Calculated properties

Compound, Space group, System, Theory, Remark, Result, experiment
TiHfPtSe₆ (titanium hafnium platinum selenide), P312, -, HSE06 hybrid DFT, -, calculated smallest valence-to-conduction band gap at the same k-point 1.225 eV, -
Na₂K₃Br₅ (sodium potassium bromide), C2/m, -, HSE06 hybrid DFT, -, calculated smallest valence-to-conduction band gap at the same k-point 5.404 eV, -
KClF2, P63/mmc, -, DFT-LDA, -, calculated smallest valence-to-conduction band gap at the same k-point 2.858 eV, -
GaBP₂, P3m1, (101̄0)-plane biaxial strain: +1.6%, HSE06 hybrid DFT, -, calculated smallest valence-to-conduction band gap at the same k-point 1.740 eV, -
α-cristobalite SiO₂, -, "+1% (001) biaxial strain, out-of-plane dimension fixed", evGW0@PBEsol, -, calculated smallest valence-to-conduction band gap at the same k-point 8.970 eV, "unstrained SiO2 (P42/mnm): optical gap 8.75 eV (single crystal, 290 K, optical absorption threshold)"
CaZn4Se5, I-4m2, -, DFT (PBEsol), -, calculated smallest valence-to-conduction band gap at the same k-point 1.339 eV, -
CdZn2Te3, P3m1, at 1.5 GPa, r2SCAN meta-GGA, -, calculated smallest valence-to-conduction band gap at the same k-point 1.450 eV, -
LaFClI, R3m, (0001)-plane biaxial strain: +0.75%, HSE06+D3, -, calculated smallest valence-to-conduction band gap at the same k-point 4.300 eV; E(ε) − E(0) 1.085 meV/atom; ⟨σ∥⟩ (tension positive) 0.881 GPa, -
Be₃Cd₃Se₂Te₄, P3m1, -, r2SCAN meta-GGA, -, calculated smallest valence-to-conduction band gap at the same k-point 0.854 eV, -
MgHg₅Se₄Te₂, P3m1, constrained to the MgCd₅Se₄Te₂ lattice, SCAN0, -, calculated smallest valence-to-conduction band gap at the same k-point 0.579 eV, -
SnPt₂S₂Se₄, Cm, -, HSE06+D3(BJ), -, calculated smallest valence-to-conduction band gap at the same k-point 1.618 eV, -
Rb₂PtH₄ (rubidium platinum hydride), I4/mmm, constrained to the K₂PtH₄ lattice, DFT-LDA, -, calculated smallest valence-to-conduction band gap at the same k-point 2.688 eV, -
Cs₂PtF₂Br₂, Pmm2, -, DFT (PBEsol), -, calculated smallest valence-to-conduction band gap at the same k-point 1.886 eV, -
RbYSe₂ (rubidium yttrium selenide), R3m, constrained to the KYSe₂ lattice, LDA (VWN), -, calculated smallest valence-to-conduction band gap at the same k-point 2.603 eV, -
Mg₂SeTe, P3m1, "-1.5% (0001) biaxial strain, out-of-plane dimension fixed", B1WC, -, calculated smallest valence-to-conduction band gap at the same k-point 2.642 eV, -
Ga₄PAsSb₂, I4̄, -, BEEF-vdW, doubtful: the gap is so narrow that the bands may be crossed or inverted, calculated smallest valence-to-conduction band gap at the same k-point 0.043 eV, -
LiZnP (lithium zinc phosphide), P4/nmm, -, DFT-LDA, -, calculated smallest valence-to-conduction band gap at the same k-point 1.045 eV, -
CeNI, P4/nmm, -, HSE06+D3(BJ), -, calculated smallest valence-to-conduction band gap at the same k-point 2.236 eV, -
SrCa₂P₂ (strontium calcium phosphide), P3̄m1, -, DFT-LDA, -, calculated smallest valence-to-conduction band gap at the same k-point 1.825 eV, -
BaYSe₂F, P4/mmm, (001)-plane biaxial strain: -1%, GW (G0W0 from r2SCAN), -, calculated smallest valence-to-conduction band gap at the same k-point 3.377 eV, -
SrCaCdS3, C2/c, on the lattice of SrCaMgS3, rev-vdW-DF2, -, calculated smallest valence-to-conduction band gap at the same k-point 2.356 eV, -
Ag₅BrI₄, I4/mmm, "+2% (110) biaxial strain, out-of-plane dimension fixed", AM05, -, calculated smallest valence-to-conduction band gap at the same k-point 2.173 eV, -
BaSrAuBi, F-43m, -, rSCAN, -, calculated smallest valence-to-conduction band gap at the same k-point 1.056 eV, -
MgIn₂GeN₄, I4̄, constrained to the MgGa₂GeN₄ lattice, DD-r2SCANH, -, calculated smallest valence-to-conduction band gap at the same k-point 3.237 eV, -